First-principles data

PBEsol gives tetragonal Ge1 Mn1 Zn1 (P4/nmm, no. 129) (remark: not the ground state) a bulk modulus of 121 GPa.
rev-vdW-DF2 predicts that monoclinic H4 V1 (C2/c, no. 15) (fixed SnH4 cell) has a calculated band gap of 0.00 eV.
PET-OMat-S (machine-learned potential) predicts that rhombohedral Cd6 Mg1 Se5 Te2 (R3m, no. 160) has a bulk modulus of 41 GPa.
GAM predicts that rhombohedral Ca1 Ir1 La2 O6 (R-3, no. 148) has a volume of 14.4 Å³ per atom.
HSEsol predicts that tetragonal Ni2 Ti1 Zn1 (P4/mmm, no. 123) has a density of states within about 0.2 eV of the Fermi level of 0.525 states/eV per atom, a mean Fermi velocity of 4.676 10⁵ m/s, a shear modulus (Hill average) of 47.78 GPa, a Young's modulus (Hill average) of 131.1 GPa, an elastic constant C11 of 211.8 GPa and an elastic constant C12 of 161.8 GPa.
PET-MAD-S 1.6 (machine-learned potential) predicts that rhombohedral Bi1 Hf1 Mg2 O6 (R3, no. 146) (under biaxial strain of +2.4% in the (0001) plane) has an energy relative to the unstrained cell of 12.72 meV/atom and a mean in-plane stress, positive in tension of 7.070 GPa.
PBEsol gives thortveitite-type indium disilicate (-4.5% biaxial strain parallel to (010), zero out-of-plane strain) (remark: doubtful) a hole mass (harmonic mean over directions) of 1.970 m_e.
MS-PBEl predicts that LaY4 (I4/m) has a density of states within about 0.2 eV of the Fermi level of 1.677 states/eV per atom and an energy relative to the R-3m structure of 8.59 meV/atom.
r2SCAN predicts that rhombohedral Cu1 Hg6 (R-3m, no. 166) has a density of states within about 0.2 eV of the Fermi level of 0.287 states/eV per atom.
EAM (force field) predicts that orthorhombic Mo1 Pd1 (Pmma, no. 51) (under biaxial strain of +3% in the (100) plane) has an energy relative to the unstrained cell of 18.48 meV/atom and a mean in-plane stress, positive in tension of 5.788 GPa.
r2SCAN gives orthorhombic Fe5 Ir1 (Amm2, no. 38) (remark: doubtful: it includes the strain energy of another functional's geometry) a formation energy of 0.38 eV per atom.
Experiment gives La2MnNiO6 (double perovskite) an ordered moment of 3 μB (ceramic, for Mn, neutron diffraction). HSE06 predicts that rhombohedral double perovskite La2MnNiO6 has a largest spin moment on one atom of 3.071 μB.
r2SCAN predicts that tetragonal Ge1 P1 Pd2 Sr1 (I4mm, no. 107) has a formation energy of -0.83 eV per atom.
r2SCAN+D3(BJ) predicts that monoclinic Al3 B1 N2 Sb2 (Pm, no. 6) has a density of 4.558 g/cm³, a mean distance to the nearest neighbour of 1.980 Å, a lattice constant a of 4.982 Å, a lattice constant b of 2.861 Å, a lattice constant c of 9.308 Å and a β of the conventional cell of 94.02 °.
TM predicts that tetragonal Co3 Fe3 Pd2 (P4mm, no. 99) has a density of states within about 0.2 eV of the Fermi level of 0.568 states/eV per atom, a spin polarisation near the Fermi level of -48.06 % and a largest spin moment on one atom of 2.923 μB.
PET-OMAD-S (machine-learned potential) predicts that tetragonal Bi2 Pb1 Sr1 (P4/mmm, no. 123) (remark: without LO-TO splitting) has a highest zone-center phonon frequency of 118 cm⁻¹.
vdW-DF-cx predicts that LiAg3 (Pm-3m) has a bulk modulus of 84 GPa.
PBEsol gives MgZrSe2 (P63/mmc) (remark: without LO-TO splitting) a highest zone-center phonon frequency of 338 cm⁻¹.
DSH predicts that triclinic C6H8B2Te4 (P-1, no. 2) (1 GPa) has a calculated band gap of 2.64 eV.
HSE06 predicts that trigonal Cu5 Mg1 S3 Te3 (P3m1, no. 156) has a calculated band gap of 0.00 eV.
r2SCAN predicts that ZnMn2CrO6 (R3) has a formation energy of -2.06 eV per atom.
PET-OMat-S (machine-learned potential) gives hexagonal Co1 La3 Mg3 Pd2 (P-62m, no. 189) a shear modulus (Hill average) of 15.08 GPa, a Young's modulus (Hill average) of 41.48 GPa, an elastic constant C11 of 65.51 GPa, an elastic constant C12 of 43.08 GPa, an elastic constant C13 of 54.51 GPa and an elastic constant C33 of 76.06 GPa.
PBEsol predicts that cubic platinum difluoride (Pa-3, no. 205) has a calculated band gap of 0.00 eV.
r2SCAN predicts that monoclinic Ag2 Au3 Ca1 Mg1 (C2, no. 5) has a volume of 19.5 Å³ per atom.
Measurements on unstrained Bi2O3 (P-421c) find a volume of 16.88 Å³/atom (diffraction). r2SCAN predicts that Bi2O3 (P31c) (-2.4% biaxial strain in the (0001) plane) has a volume of 15.3 Å³ per atom.
PBEsol predicts that orthorhombic Cd1 Se3 Zn2 (Cmc21, no. 36) (fixed Zn2CdS3 cell) has a mean electron effective mass of 0.11 electron masses.
r2SCAN predicts that hexagonal In5 S1 Sb3 (P63/mcm, no. 193) (fixed Sc5Sb3S cell) has a density of states within about 0.4 eV of the Fermi level of 0.353 states/eV per atom.
MACE-MPA-0 (machine-learned potential) predicts that rhombohedral C3 Si1 Ta3 Ti1 (R3m, no. 160) has a bulk modulus of 208 GPa.
HSE12s gives monoclinic Hf2 Ni1 Si2 (C2/m, no. 12) (under biaxial strain of +2.4% in the (001) plane) a volume of 15.9 Å³ per atom.
MACE-MPA-0 (machine-learned potential) predicts that monoclinic S1 Se1 Y1 (Cm, no. 8) has a bulk modulus of 60 GPa.
PBEsol gives triclinic Bi2 O5 S1 (P1, no. 1) (7.5 GPa) a hole mass (harmonic mean over directions) of 1.322 m_e.
SOGGA11 predicts that triclinic C8H6IN (P-1, no. 2) has a mean electron effective mass of 4.77 electron masses.